Simulation summary

Calculations on W2O3S3 (Cmmm) with DFT (PBEsol) yield an atomic volume of 18.7 Å3/atom.

In the lab, unstrained NaOH (P21/m) shows a volume of 10.98 Å³/atom (diffraction). With DFT (PBE), we obtain for monoclinic NaOH (P21/m) (+1.6% uniaxial strain along [001]) an atomic volume of 11.4 Å3/atom.

Calculations on Mn3Fe3Ni4 (P4/mmm) (+2.4% uniaxial strain along [110]) with DFT (PBEsol) (remark: doubtful) yield an atomic volume of 10.6 Å3/atom.

Calculations on TaNbC2 (Imma) with DFT (r2SCAN) yield an atomic volume of 11.2 Å3/atom.

With GFN1-xTB (tight binding), we obtain for Ga4AlAs5 (I-4) (-1.6% biaxial strain in the (001) plane) an atomic volume of 23.2 Å3/atom.

With CHGNet 0.3.0 (machine-learned potential), we obtain for Li3Ag3Sn2 (R3m) (-0.5% strain applied along the [1-100] axis) an atomic volume of 18.5 Å3/atom.

In experiments on MgTiO3 (R-3), the volume is 10.25 Å³/atom (diffraction). Calculations on LiNbO3-type MgTiO3 (R3c) with DFT (PBE) yield an atomic volume of 10.5 Å3/atom.

As measured, Mg3Sb2 (P-3m1) has a volume of 26.18 Å³/atom (diffraction). Calculations on anti-La2O3-type Mg3Sb2 with DFT (r2SCAN) yield an atomic volume of 26.2 Å3/atom.

Calculations on CdZn2Te3 (P3m1) with PET-OMAD-S (machine-learned potential) yield an atomic volume of 30.0 Å3/atom.

With optB86b-vdW, we obtain for Sc2AlN3 (I4/mmm) an atomic volume of 10.5 Å3/atom.

With GFN1-xTB (tight binding), we obtain for HfSi3C4 (Pm) (pressurized to 3 GPa) (remark: doubtful: it relaxed to a cell whose proportions differ from the given one's by over 8%) an atomic volume of 14.2 Å3/atom.

With MACE-MPA-0 (machine-learned potential), we obtain for Nb2C (P-3m1) an atomic volume of 14.1 Å3/atom.